DFT results

[HSE06] BPO4NH3 (P3): theoretical smallest direct gap = 8.11 eV
[HSE06] B9C2N9 (No. 8): theoretical smallest direct gap = 2.69 eV
[r²SCAN+D4] GeSi4As (No. 88): theoretical smallest direct gap = 0.65 eV
[r2SCAN] Zn2Si5O12 (No. 5): theoretical smallest direct gap = 4.91 eV
[HSE06] NbV3O10 (No. 31): theoretical smallest direct gap = 3.35 eV
[HSE06] ordered W0.5Mo0.5S2 (No. 187): theoretical smallest direct gap = 1.86 eV, theoretical SOC-corrected band gap = 1.41 eV; vs observed: W0.5Mo0.5S2 (alloy, P63/mmc): smallest direct gap = 1.85 eV (photoluminescence), band gap = 1.4 eV (photoluminescence at ambient conditions)
[HSE06] La3NbO7 (Cmcm): theoretical smallest direct gap = 4.60 eV, crystal density = 6.30 g/cm³, decomposition energy (negative if stable) = 6 meV/atom
[r2SCAN] Cs2PbS3 (No. 12): theoretical smallest direct gap = 1.90 eV
[HSE06] K3Cu3Mo2S7 (No. 4): theoretical smallest direct gap = 0.25 eV
[HSE06] BaSrHfSnO6 (No. 216): theoretical smallest direct gap = 5.81 eV
[r2SCAN] ZnO (Pmmn): theoretical smallest direct gap = 1.40 eV; vs observed: ZnO (P63mc): band gap = 3.37 eV (300 K)
[HSE06] BaZnBe2O4 (No. 190): theoretical smallest direct gap = 4.36 eV, theoretical SOC-corrected band gap = 4.35 eV
[HSE06] orthorhombic CuGeO3 (Pmma): theoretical smallest direct gap = 3.87 eV; vs observed: CuGeO3 (dehydrated dioptase type, R-3): band gap = 3.47 eV (powder, 300 K, UV-VIS reflectance)
[HSE06] Cs2MgAuAs (P4/nmm): theoretical smallest direct gap = 1.31 eV, theoretical SOC-corrected band gap = 0.97 eV
[HSE06] Li2CaB4C4 (No. 13): theoretical smallest direct gap = 1.37 eV
[HSE06] InGa3Se5 (No. 156): theoretical smallest direct gap = 1.35 eV, theoretical SOC-corrected band gap = 1.25 eV